DFT results

compound & symmetry & system & experiment & functional & remark & result \\
\hline
tetragonal BaMn$_{2}$Bi$_{2}$ & No. 139 & at 1 GPa & - & PBEsol & - & atomic volume 27 A^3/atom \\
triclinic AlBr$_{2}$I & No. 2 & - & - & HSE06+D3 & - & lowest optical phonon frequency at Γ (imaginary shown as negative) 18.52 1/cm \\
Sr2MgS3 & P-3m1 & - & - & LMBJ & - & theoretical bandgap energy 3.6 eV \\
Li4OBrI & I4mm & - & - & r²SCAN & - & formation enthalpy -1.8 eV/atom \\
tetragonal Ni$_{2}$AlGa & No. 123 & - & - & PBEsol+DMFT & - & largest paramagnetic-state d-shell local moment at long times 0.043 μB; largest instantaneous d-shell moment m$_{inst}$ 0.942 μB; effective mass enhancement 1.175 \\
tetragonal NbW$_{2}$Pt$_{3}$ & No. 123 & - & - & r2SCAN+SOC & - & atomic volume 16 A^3/atom \\
CoNiGa2 & P4/mmm & - & - & HSE06 & doubtful & atomic volume 12 A^3/atom \\
Cr3Si & Pm-3n & -2.4% biaxial strain in the (001) plane & unstrained Cr3Si (Pm-3n): volume = 11.81 Å³/atom (diffraction) & r²SCAN & - & atomic volume 11 A^3/atom \\
tetragonal V$_{2}$WIn & No. 123 & - & - & HISS & - & theoretical bandgap energy 0.0 eV \\
cubic AgAuSn & No. 216 & - & - & PBEsol & - & lowest optical phonon frequency at Γ (imaginary shown as negative) 110.9 1/cm; electron-phonon coupling parameter 1.000; electron mean free path λ (300 K) 5.426 nm \\
tetragonal MgCdHg$_{2}$Se$_{4}$ & No. 121 & +1.6% uniaxial strain along [100], other dimensions held & - & GW (G0W0@r2SCAN) & - & theoretical bandgap energy 1.0 eV \\
Ga4AlSb5 & I-4 & - & Al0.2Ga0.8Sb (alloy, F-43m): band gap = 0.94 eV (300 K, cast ingot, p-type 8.6e17 to 2.8e18 cm-3, optical) & revTPSS & - & theoretical bandgap energy 0.5 eV \\
cubic Hf$_{4}$PdPt$_{3}$Ge$_{4}$ & No. 215 & - & - & HSE06 & - & theoretical bandgap energy 1.2 eV \\
orthorhombic LiAgTe & No. 67 & - & - & HSE06+BSE & - & refractive index at 589 nm including excitonic effects 2.897 \\
Ir2Ni & P-3m1 & -2% uniaxial strain along [11-20] & - & r²SCAN & without LO-TO splitting & maximum zone-center phonon frequency (no LO-TO splitting) 264 1/cm \\
tetragonal CuAlSnSe$_{4}$ & No. 82 & -1% biaxial strain in the (001) plane & unstrained CuAlSnSe4 (tetragonal): band gap = 1.9 eV & r²SCAN & - & theoretical bandgap energy 0.9 eV \\